{"formula": "monoclinic Ge11Sn3", "sg": "Cm", "xc": "PET-OMAD-S (machine-learned potential)", "volume [Å³/atom]": 25}
{"formula": "tetragonal lead hafnium titanium oxide Pb3HfTi2O9", "sg": "P4/mmm", "xc": "PBEsol", "formation energy [eV/atom]": -2.4}
{"formula": "cubic Co", "sg": "Fm-3m", "xc": "PBE", "elastic constant C12 [GPa]": 174.1, "elastic constant C44 [GPa]": 146.1, "largest spin moment on one atom [μB]": 1.734, "Poisson's ratio (Hill average)": 0.293, "longitudinal speed of sound in a polycrystal [km/s]": 6.277, "transverse speed of sound in a polycrystal [km/s]": 3.396, "observed": "C12 160 GPa (298 K), C44 92 GPa (298 K), Poisson's ratio 0.337 (β (fcc), 298 K); Co (P63/mmc): longitudinal speed of sound 5.732 km/s; Co (cubic close-packed (fcc), nanocrystalline, Fm-3m): ordered moment 1.8 μB (film, 21.6 nm, for Co, 300 K, SQUID magnetometry); Co (fcc + hcp): transverse speed of sound 2.98 km/s (polycrystal, cast, mixed 33% fcc and 67% hcp)"}
{"formula": "orthorhombic RhCu5Al6 intermetallic", "sg": "Pmmm", "xc": "PBEsol", "remark": "doubtful", "density of states within about 0.4 eV of the Fermi level [states/eV per atom]": 0.232}
{"formula": "orthorhombic GeC", "sg": "Imm2", "xc": "LDA", "calculated band gap [eV]": 0.0}
{"formula": "Hf2PtS5Se", "case": "sheet, +2% uniaxial strain in its plane, at right angles to a shortest lattice vector", "xc": "PBE", "transverse strain in the plane [%]": -0.266}
{"formula": "rhombohedral platinum sodium antimonide Pt4Na7Sb", "sg": "R3m", "case": "using the Pt4Bi7Sb cell parameters", "xc": "PBEsol", "density of states within about 0.4 eV of the Fermi level [states/eV per atom]": 0.320}
{"formula": "trigonal TiMoSTe3", "sg": "P3m1", "xc": "rev-vdW-DF2", "density [g/cm³]": 6.373, "mean distance to the nearest neighbour [Å]": 2.641, "lattice constant a [Å]": 3.532, "lattice constant c [Å]": 13.48, "mean distance from the Ti site to its 6 nearest neighbours [Å]": 2.619}